Computed values

- Ba2HfSe4 (space group No. 139): HSE06 calculated energy band gap 1.16 eV
- ThSi (space group No. 225): r2SCAN mass per unit volume 7.79 g/cm^3, energy above the convex hull of competing phases 12 meV per atom, cohesive energy of the solid 6.01 eV atom⁻¹, electronic DOS g(EF) 0.27 per eV per atom [expt.: ThSi (Pnma): density 8.92 g/cm³ (theoretical density)]
- LiBaVO4 (space group No. 82): r2SCAN static dielectric constant κ 8.5
- LaIr3Zn2 (space group No. 191): PBEsol logarithmically averaged phonon energy ħω_log 5.1 meV, defect-free London length λL 69 nm, ξ0 (clean limit) 34 nm, Fermi-surface variation of the superconducting energy gap Δ 147 %, λep⟨(ħω)²⟩ 84 meV²
- AgHg2SbF6 (space group P-31m): r²SCAN+rVV10 minimum plasma frequency over polarization directions 0.10 eV, α_sol (flat surface) 50 %, plasmonic figure of merit −ε′/ε″ at 633 nm 1.20, optical reflectance for 633 nm light 50 %
- NbS2Br2 (space group C2/m): r²SCAN+rVV10, averaged at 300 K average hole effective mass 2.87 m_e
- Sc3HfC2 (space group R-3m): r²SCAN, from the optical spectrum conduction-electron plasma energy 2.67 eV
- K2ZrAs2O6 (space group No. 166): HSE06 magnetic moment 0.00 μB per atom
- NaTlB2S6 (space group No. 1): r2SCAN electronic contribution to the dielectric constant from r2SCAN 5.03
- RbAg3Nb4O12 (space group No. 12): HSE06 calculated Eg^dir 3.34 eV
- YPd2Ge2 (space group No. 139): r²SCAN, for the best-conducting or the mean polarisation (remark: above a zero of ε1 at 2.99 eV that is too damped to count) lowest plasmon energy for the most conductive or the average polarisation 14.74 eV
- BaGa2SnSe6 (space group No. 1): r2SCAN E_f -1.00 eV atom⁻¹
- Ba2Ca(BO3)2 (space group No. 12): r²SCAN, of the electrons alone, at long wavelengths refractive index 1.794, birefringence δ 0.107
- LiOH (space group No. 129): HSE06 mean atomic volume 9.4 A^3/atom [expt.: volume 9.08 Å³/atom (diffraction)]
- SrZnAs2 (space group No. 44): r²SCAN+rVV10 mass per unit volume 5.54 g/cm^3, energy above the convex hull of competing phases 15 meV per atom, cohesive energy of the solid 3.28 eV atom⁻¹, electronic DOS g(EF) 0.03 per eV per atom
- KSrP (space group No. 189): r²SCAN+rVV10 mass per unit volume 2.83 g/cm^3, energy above the convex hull of competing phases 97 meV per atom, cohesive energy of the solid 2.97 eV atom⁻¹